Q: What does revTPSS give for spinel CdCr2S4 in Fd-3m?
A: The spin moment of Cr is 2.71 μB.
In the lab, it shows an ordered moment of 3 μB (normal cubic spinel, single crystal, for Cr, 2 K, SQUID magnetometry).

Q: What does rev-vdW-DF2 give for rutile CrO₂ in P4₂/mnm?
A: The spin moment of Cr is 1.73 μB.

Task: estimate the SCAN result for orthorhombic Cr₃C₂ in Pnma.
Answer: spin moment of Cr 1.53 μB and spin moment of C 0.08 μB

Task: estimate the HSEsol result for monoclinic K₃Cr₂P₃S₁₂ in P2₁/c (remark: it relaxed far from the starting structure).
Answer: spin moment of Cr 2.78 μB

Q: What does PBE0 give for cubic Ca₃Cr₂Si₃O₁₂ in Ia3̄d?
A: The spin moment of Cr is 2.47 μB.

Q: What does LAK give for CrOCl in Pmmn?
A: The spin moment of Cr is 2.48 μB.

Task: estimate the PBEsol result for rhombohedral Ba₃Cr₂O₈ in R3̄m.
Answer: spin moment of Cr 0.70 μB

Task: estimate the vdW-DF2 result for orthorhombic Cr₇C₃.
Answer: spin moment of Cr 0.00 μB

Q: What does BLYP give for cubic Cr₂₃C₆ in Fm3̄m?
A: The spin moment of Cr is 0.00 μB.

Q: What does r2SCAN+D3 give for rhombohedral CrBr₃ (remark: D3 may have made this false)?
A: The spin moment of Cr is 2.85 μB.
Measurements on it find an ordered moment of 2.74 μB (rhombohedral layered, for Cr, 6 K, neutron powder diffraction).

Task: estimate the r2SCAN+rVV10 result for monoclinic CrCl₃.
Answer: spin moment of Cr 2.70 μB
As measured, CrCl3 (hexagonal) has an ordered moment of 2.7 μB (for Cr, neutron diffraction).

Q: What does r2SCAN give for rhombohedral CrF₃ in R3̄c?
A: The spin moment of Cr is 2.37 μB.
Experiment gives it an ordered moment of 3 μB (for Cr, 4.2 K).